Calculated properties

Compound	Symmetry	System	Theory	Remark	Result	measured
CuGa5Se8	P-42m	-	HSE06	-	calculated smallest direct gap 1.62 eV	-
LaSc2N3	P-3m1	-	HSE06	-	calculated smallest direct gap 1.19 eV; calculated SOC-corrected band gap 0.63 eV; theoretical density 5.56 g/cm3; energy relative to the most stable decomposition products 184 meV per atom	-
zirconium tungstate	P2_13	-	HSE06	-	calculated smallest direct gap 5.27 eV	band gap 4.0 eV (powder)
AgCu2AsS4	I-42m	Cu vacancy	a hydrogen-like model (on r2SCAN's band mass)	a hydrogen-like estimate	EA − E_VBM of the defect (HSE06) 0.04 eV; distance of the deepest charge transition level from the closer band edge, calculated with HSE06 0.04 eV	-
RhPt	R-3m	neutral Pt vacancy	r2SCAN with the RPA's correction	-	V_Pt formation energy (RPA-corrected) 1.34 eV	-
CaCd2Te3	Cc	-	r2SCAN+rVV10	-	calculated E_gap 1.92 eV	-
ordered In0.125Ga0.875N	Cm	-	r2SCAN+rVV10	-	theoretical density 6.30 g/cm3; energy relative to the most stable decomposition products 29 meV per atom; E_coh per atom 4.50 eV per atom	-
ScNi4Au	F-43m	-	r²SCAN	-	V/N 12.9 Å^3/atom	-
Na2MgGeO4	I-4	-	r²SCAN	-	V/N 13.1 Å^3/atom	-
Th2Ir5B4	Fmmm	-	r²SCAN	-	theoretical density 15.46 g/cm3; energy relative to the most stable decomposition products 27 meV per atom; E_coh per atom 7.33 eV per atom; D(EF) 0.26 per eV per atom	-
Si2Se	Pmmn	neutral Se vacancy, Se-rich	r²SCAN	-	defect formation enthalpy ΔHf 2.29 eV	-
Pb15CdTe16	Im-3m	-	HSEsol	-	formation energy from the elements -0.43 eV per atom	-
(321)-oriented Zr5Al3 surface	I4/mcm	-	r²SCAN	-	work function 3.86 eV	Zr5Al3 (phase not stated): work function 3 eV (1550 K, approximate)
zinc-blende cobalt(II) oxide	-	-	r²SCAN	-	formation energy from the elements -1.11 eV per atom	CoO (Fm-3m): formation enthalpy -237.9 kJ/mol
Sr2SnO4	Pbam	-	HSE06	-	calculated smallest direct gap 4.21 eV; calculated SOC-corrected band gap 4.13 eV	Sr2SnO4 (Cmce): optical gap 4.6 eV (roughly, at an unstated temperature, by optical absorption)
SrIn3	P63/mmc	(10-10) surface	r2SCAN+rVV10	-	surface energy per unit area 0.64 J m-2	-